DFT results

formula; symmetry; case; functional; remark; result; expt.
Au (gold); -; film with its surfaces parallel to the (111) planes, about 13 Å thick, with tungsten in place of the outermost gold; GGA-PBEsol; doubtful; work function φ 5.40 eV; -
Ga3PAs2; Imm2; (100)-oriented surface, film thickness 7.9 Å; GGA-PBEsol; -; conduction band minimum below the vacuum level 4.11 eV; -
Mn2VPO7; Cm; -; r²SCAN; -; magnetization M 0.91 μ_B/atom; -
Si4C3Ge; Amm2; -; r²SCAN; -; "a-axis length 3.206 Å; lattice parameter b 6.659 Å; c 9.447 Å"; -
β-silicon nitride; -; (0001)-oriented surface, film thickness 4.4 Å; WC; -; VBM depth below vacuum 5.89 eV; -
MnRhP4; P2/m; (110) surface, 9.7 Å film; GGA-PBEsol; -; work function φ 5.00 eV; -
NiCu; P-6m2; Co-on-Cu substitution, x_Co = 12.5%; GGA-PBEsol; -; "N(E) within ~0.4 eV of EF 1.113 states/eV per atom; spin polarization P close to the Fermi level -43.89 %; maximum site-projected spin moment 1.667 μB"; -
V (vanadium); Im-3m; -; GGA-PBEsol; -; average volume per atom 13.0 A^3/atom; volume 13.94 Å³/atom (diffraction)
WGeSi; -; film with its surfaces parallel to the (100) planes, about 8 Å thick, with tantalum in place of the outermost germanium; GGA-PBEsol; -; work function φ 4.44 eV; -
ZB gallium arsenide; -; Si-on-Ga substitution, 1 out of 16; WC; doubtful; substitution energy E_sub 1.32 eV; -
Bi2O2Se; I4/mmm; (101) surface, 3.7 Å film; LDA; -; VBM depth below vacuum 5.46 eV; Bi2O2Se (I4/mmm): ionisation energy 5.1 eV (n-type, valence band level)
Nb3Al8; C2/m; (110) surface, 7.1 Å film; GGA-PBE; -; "average nearest-neighbour interatomic distance 2.704 Å; distance between the top and bottom atomic planes of the slab 6.580 Å; closest atom–atom distance 2.676 Å"; -
CdHgSTe; R3m; (11-20)-oriented surface, film thickness 8.9 Å; HSE06+D3(BJ)-ATM; -; computed direct band gap 1.707 eV; -
AlBN2; P3m1; (11-20)-oriented surface, film thickness 7.1 Å; TPSS; doubtful: it includes the strain energy of another functional's geometry; surface energy σ 1.07 J/m2; -
ZrTiO4; Pmma; (100) surface, 3.9 Å film; SevenNet-l3i5+D3(BJ) (machine-learned potential); -; surface energy σ 0.84 J/m2; -
MgSnN2; P3m1; (11-20) surface, 3.5 Å film; HSE03; -; computed VBM–CBM gap 2.08 eV; bulk MgSnN2 (alloy, Fm-3m): band gap 2.3 eV
Co (cobalt); Fm-3m; (001)-oriented surface, film thickness 3.5 Å; vdW-DF-cx; doubtful: it includes the strain energy of another functional's geometry; surface energy σ 3.33 J/m2; Co (Fm-3m): mean surface energy 2.282 J/m² (high temperature, near melting point)
ordered GaSb0.5As0.5; P3m1; neutral vacant As site (site 1 of 3), 36-atom supercell, elemental reference states; GGA-PBE; doubtful; energy of formation 2.79 eV; -
YGa2; P6/mmm; -; optB88-vdW; -; computed VBM–CBM gap 0.00 eV; band gap 0 eV (C32, a metal, no gap)
RuAl2; I4/mmm; neutral vacant Ru site, supercell of 27 atoms; GGA-PBE; -; "average displacement of first-nearest-neighbor atoms away from the defect site -0.026 Å; largest host-atom relaxation distance 0.070 Å"; -
GaAlO3; R32; neutral vacant O site (site 1 of 2), supercell of 40 atoms; GGA-PBEsol; -; "average displacement of first-nearest-neighbor atoms away from the defect site -0.097 Å; largest host-atom relaxation distance 0.329 Å"; -
CdHgZnTe3; Imm2; (010)-oriented surface, film thickness 9.2 Å; Stillinger-Weber (force field); -; surface energy σ 0.56 J/m2; -
Cu2GeSe3 (copper germanium selenide); Cc; neutral vacant Se site (site 3 of 3), 36-atom supercell, elemental reference states; LDA; doubtful: it includes the strain energy of another functional's geometry; energy of formation 1.84 eV; -
GaY2N3; P3m1; -; GGA-PBEsol; -; "a-axis length 3.607 Å; c 16.67 Å"; -